* RbPO₂F₂ (space group #62): r²SCAN volume 16.8 A^3/atom; vs measured: volume = 17.12 Å³/atom (diffraction)
* Rb2GeTeS2 (space group C2/m): r²SCAN+rVV10 volume 33.2 A^3/atom
* C14H8ClCuN4 (space group P2/c): r²SCAN+rVV10 volume 10.0 A^3/atom
* Na₂AlUS₅ (space group #36): r²SCAN volume 24.1 A^3/atom
* Ti₆MoRh₅ (space group #65): r²SCAN volume 14.8 A^3/atom
* KCuUS₄ (space group #2): r²SCAN volume 23.3 A^3/atom
* Rb2Cu(CO3)2 (space group C2/m): r²SCAN volume 15.3 A^3/atom
* Fe3Rh2 (space group C2/m): r²SCAN volume 13.0 A^3/atom
* Pb2GaSbS5 (space group Cmc21): r²SCAN volume 24.3 A^3/atom
* SrCaCl₂F₂ (space group #129): r²SCAN volume 18.4 A^3/atom
* CsMnCrF₆ (space group #149): r²SCAN+U volume 18.5 A^3/atom
* SrAgInSn2 (space group I-4m2): r²SCAN volume 28.1 A^3/atom